Computed values

Within DFT (LDA), LiSrZrNbO6 in F-43m is found to have a volume of 13.1 Å³ per atom.
Within DFT-PBEsol, Cr3WMo2N6 in Cm (uniaxial strain ε = -1% along [010]) is found to have a density of states within about 0.4 eV of the Fermi level of 0.642 states/eV per atom, an energy relative to the unstrained cell of 1.536 meV/atom and a uniaxial stress, positive in tension of -5.394 GPa.
Within DFT-PBE, Ruddlesden–Popper Sr3Ti2O7 in I4/mmm is found to have a volume of 13.2 Å³ per atom. When Sr3Ti2O7 (I4/mmm) is measured, the volume is 12.92 Å³/atom (diffraction).
B2NP in R3m (biaxial ε∥ = +2%, (0001) plane) was studied in DFT-PBE, where its energy relative to the unstrained cell equals 10.58 meV/atom and its mean in-plane stress, positive in tension equals 9.353 GPa.
PbZnSe2 in P3m1 was studied in HSE06@PBE, where its calculated smallest direct gap equals 1.417 eV.
Within DFT-PBEsol, Pb2TiTaO6 in P4/mmm is found to have a volume of 12.7 Å³ per atom.
Within MACE-MPA-0 (machine-learned potential), ordered MoGe0.5Si1.5 in Amm2 is found to have an energy of formation of -0.40 eV per atom.
CuO in P42/mmc (biaxial ε∥ = +1.5%, (001) plane) was studied in PET-OMAD-S (machine-learned potential), where its volume equals 10.9 Å³ per atom. In experiments on unstrained CuO (C2/c), the volume is 10.13 Å³/atom (diffraction).
A 2D sheet of Zn3NiBr8 was studied in DFT-PBEsol, where its net moment equals 0.17 μB per atom.
Y5Co15C4 in P4/mmm was studied in DFT-PBE, where its largest spin moment on one atom equals 1.130 μB.
ZrTi3O8 in C222 (-0.8% uniaxial strain along [001]) was studied in DFT-PBE, where its energy relative to the unstrained cell equals 0.394 meV/atom and its uniaxial stress, positive in tension equals -1.168 GPa.
PtCoB2 in I-4m2 was studied in AM05, where its calculated band gap equals 0.00 eV.
Within DFT (LDA), Co4HfZrSi4 in P4/mmm (under uniaxial strain of +3.6% in the [110] direction, other dimensions fixed) is found to have a density of states within about 0.2 eV of the Fermi level of 0.654 states/eV per atom.
Within PET-OMat-S (machine-learned potential), InGaO3 in R32 (biaxial ε∥ = +2.4%, (0001) plane) is found to have a volume of 12.0 Å³ per atom. In the lab, unstrained InGaO3 (P63/mmc) shows a volume of 11.42 Å³/atom (diffraction).
ordered Hf0.5Zr0.5O2 in P-4m2 was studied in DFT-PBE, where its static permittivity equals 137.9. Experimentally, Hf0.5Zr0.5O2 (alloy, Pca21) has a static permittivity of 36 (10 nm film, 1 kHz, zero bias, oxygen-rich (10 s ozone dose), ferroelectric, small-signal capacitance).
Within DFT-PBEsol, CuMgPI in Pmm2 (under 1 GPa) is found to have a volume of 24.5 Å³ per atom.
Within DFT-PBEsol, RhNi5Al6 in P4/mmm is found to have a volume of 12.0 Å³ per atom.
Within PET-OMat-S (machine-learned potential), ordered NiGe0.25Si0.75 in P21 (remark: doubtful: it relaxed to a cell whose proportions differ from the given one's by over 8%) is found to have a bulk modulus of 156 GPa.
NbMo3S4Se4 in P3m1 (+3% biaxial strain in the (0001) plane) was studied in PBE+D3(BJ), where its volume equals 19.7 Å³ per atom.
Within PBE0@PBE, KBiZr2O6 in Pmm2 (+3.6% uniaxial strain along [010]) is found to have a calculated smallest direct gap of 5.370 eV.
Within DFT-PBEsol, ordered Al0.8Ga0.2N in R3m (biaxial ε∥ = -0.8%, (0001) plane) is found to have a volume of 10.5 Å³ per atom.
Within DFT-PBEsol, Y6InAlN8 in C2/m (+0.75% uniaxial strain along [100]) is found to have a lowest optical phonon at the zone centre (negative if imaginary) of -34.23 cm⁻¹.
Within BLYP, CoZnO2 in Cm is found to have a density of states within about 0.4 eV of the Fermi level of 0.373 states/eV per atom, a spin polarisation near the Fermi level of -95.42 % and a largest spin moment on one atom of 2.569 μB.
Within EAM (force field), AgAl in Pmmn (remark: doubtful: it relaxed to a cell whose proportions differ from the given one's by over 8%; without LO-TO splitting) is found to have a top optical phonon of 261 cm⁻¹.
WTi3Si4 in Pmm2 (under 6 GPa) was studied in DFT (r2SCAN), where its volume equals 14.2 Å³ per atom.
Within PBE+U, ScCu2InO4 in P2/m is found to have a mean electron mass of 0.58 electron masses.
IrCuF8 in Imm2 (uniaxial strain ε = -1.5% along [100]) was studied in DFT-PBEsol, where its net moment equals 0.20 μB per atom.
1T-PtSe2 in P-3m1 (-2% uniaxial strain along [1-100]) was studied in PBE+D3(BJ) (remark: without LO-TO splitting), where its top optical phonon equals 219 cm⁻¹.
Within DFT-PBE, TaRhCo2 in P4/mmm (under biaxial strain of +1.5% in the (100) plane, other dimensions fixed) is found to have a density of states within about 0.2 eV of the Fermi level of 0.850 states/eV per atom, a mean Fermi velocity of 2.993 10⁵ m/s, an energy relative to the unstrained cell of 10.14 meV/atom and a mean in-plane stress, positive in tension of 7.823 GPa.
TiReS3Se in P3m1 was studied in DFT (LDA), where its net moment equals 0.00 μB per atom.
fluorite-type LaH2 in Fm-3m (started as fluorite) was studied in PW91, where its volume equals 15.0 Å³ per atom. In the lab, it shows a volume of 15.00 Å³/atom (diffraction).
Within GFN1-xTB (tight binding), WMoSe4 in P-3m1 (+1.5% biaxial strain in the (0001) plane) (remark: doubtful: it relaxed to a cell whose proportions differ from the given one's by over 8%) is found to have a volume of 19.8 Å³ per atom.